Calculated properties

Calculations on rock-salt HgTe [Fm-3m] (started as R-3m) with hybrid DFT (HSE06) yield a calculated bandgap of 0.00 eV. As measured, HgTe (zincblende, F-43m) has a band gap of 0.0 eV (298 K, zero-gap, direct). With DFT (PBE), we obtain for MoSnO₅ [Amm2, No. 38] (at 5 GPa) a calculated bandgap of 0.00 eV. With DFT (PBE), we obtain for MoWN₂ [P6̄m2, No. 187] (+1% biaxial strain in the (0001) plane) a calculated bandgap of 0.00 eV. With HSE06@PBE, we obtain for Be₂HgCdS₄ [P3m1, No. 156] (+1.5% uniaxial strain along [0001], other dimensions held) a calculated bandgap of 1.75 eV. Calculations on a two-dimensional crystal of PdTe₂ with DFT (r2SCAN) yield a calculated bandgap of 1.48 eV. Calculations on Ni₄GeSi₃ [Amm2, No. 38] (+0.75% biaxial strain in the (001) plane) with DFT (r2SCAN) yield a calculated bandgap of 0.00 eV. With DFT-LDA, we obtain for MoTiSTe₃ [P3m1, No. 156] a calculated bandgap of 0.00 eV. With rev-vdW-DF2, we obtain for GeBi2Sb2Te7 [P-3m1] (+3% biaxial strain in the (0001) plane, other dimensions held) a calculated bandgap of 0.29 eV. Calculations on ecandrewsite (TiZnO₃) with HSEsol yield a calculated bandgap of 4.62 eV. Measurements on it find a band gap of 3.06 eV. With DFT (r2SCAN), we obtain for Ga₅CoTi [P4/mmm, No. 123] (+2% uniaxial strain along [001]) a calculated bandgap of 0.00 eV. With LDA (VWN), we obtain for Sn2SSe [Amm2] a calculated bandgap of 0.40 eV. With DFT (PBE), we obtain for CsO₃Cl [R3m, No. 160] (+1.5% biaxial strain in the (11-20) plane, other dimensions held) a calculated bandgap of 5.41 eV. With rVV10, we obtain for a sheet of HfS2 (on the lattice of HfSe2) a calculated bandgap of 1.71 eV. Calculations on BiLiGe₂O₆ [P4/mmm, No. 123] (at 6 GPa) with HSE06+D3(BJ) yield a calculated bandgap of 2.64 eV. Calculations on a sheet of HfZrS4 with HSE06@PBE yield a calculated bandgap of 2.02 eV. Calculations on HfTi3O8 [Cmmm] (-0.5% biaxial strain in the (001) plane) with GLLB-SC yield a calculated bandgap of 4.02 eV. Calculations on W₄SeS₇ [R3m, No. 160] (+1% biaxial strain in the (0001) plane, other dimensions held) with HSE06@PBE yield a calculated bandgap of 1.38 eV. Calculations on Ga₃InSeS₃ [P3m1, No. 156] (-0.8% biaxial strain in the (0001) plane) with HSE06@PBE yield a calculated bandgap of 2.12 eV. Calculations on GaIn₃N₄ [P3m1, No. 156] with HSEsol yield a calculated bandgap of 0.81 eV. Calculations on SnHfSe₄ [P3̄m1, No. 164] with HSEsol yield a calculated bandgap of 0.85 eV. With DFT (r2SCAN), we obtain for ScTaO4 [I-4m2] a calculated bandgap of 3.24 eV. With mBJ, we obtain for beta-Si₃N₄ (+1.5% biaxial strain in the (0001) plane) a calculated bandgap of 5.58 eV. Experiment gives unstrained Si3N4 (amorphous) a band gap of 5.0 eV (stoichiometric). With revPBE, we obtain for NiPt₂Co [Pmmm, No. 47] (+1.5% biaxial strain in the (100) plane) a calculated bandgap of 0.00 eV. Calculations on Ga₂ZnGeO₆ [I4/m, No. 87] with DFT (PBEsol) yield a calculated bandgap of 0.38 eV. With PBEsol+D3, we obtain for NaOH [Pbcm, No. 57] a calculated bandgap of 3.52 eV. With DFT (PBEsol), we obtain for TaSiC₂ [R3m, No. 160] (on the lattice of TiSiC2) a calculated bandgap of 0.00 eV. Calculations on M'-TaYO₄ [P2/c, No. 13] (+1% biaxial strain in the (010) plane) with HSE06@PBE yield a calculated bandgap of 5.93 eV. Experimentally, TaYO4 (P2/c) has an optical gap of 5.1 eV (at an unstated temperature, from absorption and luminescence, on a powder). With GW (G₀W₀@PBE), we obtain for ZnSnO₂ [P4mm, No. 99] (at 2 GPa) a calculated bandgap of 1.70 eV. With HSE06@PBE, we obtain for BaCO3 [C2/m] a calculated bandgap of 6.14 eV. Calculations on VTi₂MoO₈ [Cmm2, No. 35] with DFT (PBEsol) yield a calculated bandgap of 0.00 eV. With DFT (PBEsol), we obtain for Li₂NaRbO₂ [Pmn2₁, No. 31] (+1.2% uniaxial strain along [001]) a calculated bandgap of 1.61 eV. With DFT (PBEsol), we obtain for Cd3SeTe2 [Imm2] (+2.4% shear strain between [010] and [100]) a calculated bandgap of 0.48 eV.